formula	symmetry	case	theory	mean atomic volume [Å³/atom]	experiment
B2NP	P-4m2	at 2 GPa	LAK	8.7	-
AuRhS2	No. 166	-	SevenNet-l3i5 (machine-learned potential)	19.6	-
TiSnO4	No. 119	-	DFT-LDA	12.3	-
Hf2RuCu	No. 225	-	r2SCAN+rVV10	16.7	-
Au3In	Pmm2	-	r2SCAN+rVV10+SOC	18.2	Au3In (Pmmn): volume 17.98 Å³/atom (diffraction)
CaZn2PCl3	No. 6	-	GGA-PBEsol	24.1	-
InGaAsSb	No. 99	(001) biaxial strain, ε = +1.5%	SevenNet-0 (machine-learned potential)	27.1	-
Sc4In3N7	No. 160	-	HSE06 hybrid DFT	11.8	-
WPt2Ni	I4/mmm	-	EAM (force field)	14.5	-
Zr2PdAuCu2In2	No. 115	-	OFR2	17.2	-
HfPtSSe3	No. 156	(0001) biaxial strain, ε = +4.5%	optB88-vdW	24.3	-
Al2Se5	No. 12	uniaxial strain ε = -3% along [010]	r2SCAN+rVV10	24.6	-
InGa2AsSb2	No. 156	-	MS0	28.8	-
TaZr2CN2	No. 107	-	r2SCAN meta-GGA	11.8	-
Zr3Mo3N4	No. 155	-	GGA-PBEsol	12.4	-
Ti3Mo2	No. 166	(0001) biaxial strain, ε = +1%	r2SCAN-L	16.5	-
KTlCu4Nb2S8	No. 6	-	r2SCAN meta-GGA	23.5	-
CsAgCdO2	C2/m	-	r2SCAN meta-GGA	21.4	-
KNa3Cu2As2	No. 6	-	r2SCAN+D3(BJ)	21.8	-
Ga6N2SbAs3	No. 1	-	r2SCAN meta-GGA	19.1	-
CaZnSi2	R-3m	-	DFT-LDA	18.4	-
ZrPd5Ga	No. 123	-	SevenNet-0 (machine-learned potential)	16.8	-
ordered W0.5Mo0.5Al5	No. 149	-	WC	15.2	-
ThIn2F6	No. 189	-	GGA-PBEsol	16.9	-